Calculated properties

Q: What does r²SCANh, of the electrons alone, at long wavelengths give for β-MoZnO4?
A: The optical anisotropy Δn is 0.215 and the optical refractive index is 2.248.

Q: What does r²SCAN, of the electrons alone, at long wavelengths give for BeZn3S4 (R3m)?
A: The optical anisotropy Δn is 0.015 and the optical refractive index is 2.302.

Task: estimate the HSE06, on the structure from r²SCAN+U, of the electrons alone, at long wavelengths result for Cu3GdBa2O6 (P4/mmm).
Answer: optical anisotropy Δn 0.182 and optical refractive index 2.148

Q: What does HSE06, on the structure from r²SCAN+U, of the electrons alone, at long wavelengths give for CrP2O7 (P21)?
A: The optical anisotropy Δn is 0.252 and the optical refractive index is 1.904.

Task: estimate the HSE06, of the electrons alone, at long wavelengths result for monoclinic WZnO4.
Answer: optical anisotropy Δn 0.141 and optical refractive index 2.107
In experiments on WZnO4 (P2/c), the refractive index is 2.2.

Q: What does r²SCAN, of the electrons alone, at long wavelengths give for BeCdS2 (Pna2_1)?
A: The optical anisotropy Δn is 0.061 and the optical refractive index is 2.305.

Task: estimate the HSE06+D3, of the electrons alone, at long wavelengths result for NaOCN (R3m).
Answer: optical anisotropy Δn 0.246 and optical refractive index 1.459
Measurements on it find a refractive index of 1.39 (powder, at 589 nm, in the basal plane, grain immersion).

Task: estimate the r²SCANh, of the electrons alone, at long wavelengths result for Mg2ZrO4 (C2/m).
Answer: optical anisotropy Δn 0.187 and optical refractive index 1.782

Task: estimate the HSE06, on the structure from r²SCAN, of the electrons alone, at long wavelengths result for ScCrB2O6 (R-3).
Answer: optical anisotropy Δn 0.093 and optical refractive index 1.923

Q: What does r²SCANh, of the electrons alone, at long wavelengths give for GaNd3O6 (Cmc2_1)?
A: The optical anisotropy Δn is 0.029 and the optical refractive index is 1.956.

Task: estimate the r²SCAN, of the electrons alone, at long wavelengths result for Li3BiS3 (P-31m).
Answer: optical anisotropy Δn 0.117 and optical refractive index 2.497

Q: What does r²SCANh, of the electrons alone, at long wavelengths give for SiSe (Cmc2_1)?
A: The optical anisotropy Δn is 0.542 and the optical refractive index is 2.543.

Q: What does r²SCANh, of the electrons alone, at long wavelengths give for perovskite InBiO3 (Pna2_1)?
A: The optical anisotropy Δn is 0.093 and the optical refractive index is 2.260.

Q: What does HSE06, of the electrons alone, at long wavelengths give for WCs2O4 (Pnma)?
A: The optical anisotropy Δn is 0.008 and the optical refractive index is 1.587.

Task: estimate the r²SCAN, of the electrons alone, at long wavelengths result for GaSm3O6 (Cmc2_1).
Answer: optical anisotropy Δn 0.034 and optical refractive index 1.991

Q: What does HSE06, on the structure from r²SCAN+U, of the electrons alone, at long wavelengths give for CoV2O10P2 (P2_1/c)?
A: The optical anisotropy Δn is 0.199 and the optical refractive index is 1.907.

Task: estimate the HSE06, of the electrons alone, at long wavelengths result for α-V2Zn2O7.
Answer: optical anisotropy Δn 0.046 and optical refractive index 1.919

Q: What does r²SCAN+U, of the electrons alone, at long wavelengths give for Mo3BaO10 (P2_1/c)?
A: The optical anisotropy Δn is 0.256 and the optical refractive index is 2.085.

Q: What does r²SCANh, of the electrons alone, at long wavelengths give for Ca4AsCl5 (C2/m)?
A: The optical anisotropy Δn is 0.141 and the optical refractive index is 1.809.

Task: estimate the r²SCANh, of the electrons alone, at long wavelengths result for Li2Ti4O9 (C2/m).
Answer: optical anisotropy Δn 0.295 and optical refractive index 1.972

Task: estimate the r²SCAN, of the electrons alone, at long wavelengths result for ScB3O6 (C2).
Answer: optical anisotropy Δn 0.110 and optical refractive index 1.660

Q: What does HSEsol, of the electrons alone, at long wavelengths give for CdBaSbF (P4/nmm)?
A: The optical anisotropy Δn is 0.680 and the optical refractive index is 2.808.

Task: estimate the HSE06, on the structure from r²SCAN+U, of the electrons alone, at long wavelengths result for SrV3O7 (Pmmn).
Answer: optical anisotropy Δn 0.035 and optical refractive index 1.870

Q: What does HSE06+D3, of the electrons alone, at long wavelengths give for GaKTe2 (I-42d)?
A: The optical anisotropy Δn is 0.122 and the optical refractive index is 2.470.